Simulation summary

| Formula | Space group | System | Functional | Remark | Result | experiment |
|---|---|---|---|---|---|---|
| ordered SrSe0.5Te0.5 | R-3m | - | r2SCAN | without LO-TO splitting | highest phonon wavenumber at q = 0 (without LO–TO splitting) 157 cm⁻¹ | - |
| vacancy-ordered double perovskite Cs2RuBr6 | - | - | HSE12s | - | magnetic moment per atom 0.22 μB/atom | - |
| Zn2SeCl2 | P-3m1 | - | r2SCAN+D3(BJ) | - | E_form -1.02 eV per atom | - |
| LuGa4AlP6 | P3m1 | - | r2SCAN | - | crystal density 4.269 g cm⁻³; nearest-neighbor distance averaged over all atoms 2.385 Å; a-axis length 3.909 Å; lattice parameter c 19.60 Å; mean distance d_avg of the 4 nearest atoms from the Lu site 2.597 Å | - |
| chalcopyrite MgGeSb2 | - | - | HSE06 | - | computed energy gap 0.95 eV | - |
| YSc4InN6 | Pmmm | - | LDA | - | average volume per atom 11.7 Å3/atom | - |
| CdHg3ZnTe5 | R3m | - | HSE06 | - | computed energy gap 0.41 eV | - |
| ZrPt2S4Se2 | Cm | - | rev-vdW-DF2 | doubtful: the cells may differ in a second way, such as a distortion that only some of them made, so their differences needn't come from the stated change | maximum zone-centre vibrational frequency of the computational cell 363.9 cm⁻¹ | - |
| Ca4GeSe5 | I4 | - | PBEsol | - | lowest ω_opt(Γ) (< 0 if imaginary) 76.54 cm⁻¹; direction-averaged optical dielectric constant 7.562; directionally averaged long-wavelength refractive index 2.750; extraordinary minus ordinary refractive index 0.148 | - |
| Ca6GeO8 | Fm-3m | - | PBEsol | - | Poisson's ratio (Voigt–Reuss–Hill average) 0.234; longitudinal sound speed in the polycrystalline material 7.680 km/s; transverse elastic wave velocity in the polycrystal 4.523 km/s; Debye temperature from elastic constants 624.0 K | - |
| orthorhombic GeTe | - | (001) plane strained biaxially by +3% | rVV10 | - | average volume per atom 30.4 Å3/atom | unstrained GeTe (Fm-3m): volume = 26.81 Å³/atom (diffraction) |
| KAuF6 | R-3m | - | optPBE-vdW | without LO-TO splitting | highest phonon wavenumber at q = 0 (without LO–TO splitting) 586 cm⁻¹ | - |
| NiAs-type TiS | - | (10-10) plane strained biaxially by -0.8% | HISS | - | average volume per atom 14.2 Å3/atom | unstrained TiS (P63/mmc): volume = 15.18 Å³/atom (diffraction) |
| ordered TiSi0.25Ge0.75 | Cm | - | PBEsol | - | E_form -0.71 eV per atom | - |
| Ta2Nb3 | Fmmm | - | r2SCAN | - | a-axis length 3.303 Å; b lattice parameter 4.673 Å; lattice parameter c 23.40 Å; crystal density 11.78 g cm⁻³; nearest-neighbor distance averaged over all atoms 2.859 Å | - |
| NaLiMgSe2 | I-4m2 | - | MACE-MPA-0+D3(BJ) (machine-learned potential) | - | E_form -1.18 eV per atom | - |
| PbZnSSe | P63mc | 2 GPa | r2SCAN+rVV10 | - | average volume per atom 24.2 Å3/atom | - |
| Ti2W2N3 | I4/mmm | - | HSE06 | - | elastic tensor component C33 790.5 GPa; elastic tensor component C44 154.8 GPa; Poisson's ratio (Voigt–Reuss–Hill average) 0.247; longitudinal sound speed in the polycrystalline material 7.397 km/s; transverse elastic wave velocity in the polycrystal 4.287 km/s; Debye temperature from elastic constants 646.8 K | - |
| Ba2AlTaO6 | P4/mmm | - | r2SCAN | - | crystal density 7.465 g cm⁻³; nearest-neighbor distance averaged over all atoms 2.134 Å; a-axis length 4.007 Å; lattice parameter c 8.016 Å; mean distance d_avg of the 12 nearest atoms from the Ba site 2.839 Å | - |
| ordered In0.6Ga0.4P0.4Sb0.6 | C2 | (010) plane strained biaxially by +0.8% | PBEsol | - | strain energy per atom 0.879 meV atom⁻¹; mean biaxial stress (tension positive) 0.618 GPa | - |
| ordered In0.75Al0.25As | R3m | - | HSE06 | - | computed energy gap 0.78 eV | - |
| ordered CdS0.5Se0.25Te0.25 | Amm2 | - | Stillinger-Weber (force field) | - | lowest ω_opt(Γ) (< 0 if imaginary) 69.47 cm⁻¹ | - |
| BaSnF4 | P4/mmm | - | MS1 | - | electron band mass 0.55 mₑ | - |
| LaPd3Au2 | P6/mmm | - | PET-OMat-S (machine-learned potential) | - | elastic tensor component C44 37.57 GPa; Poisson's ratio (Voigt–Reuss–Hill average) 0.331; longitudinal sound speed in the polycrystalline material 3.888 km/s; transverse elastic wave velocity in the polycrystal 1.956 km/s; Debye temperature from elastic constants 241.2 K | - |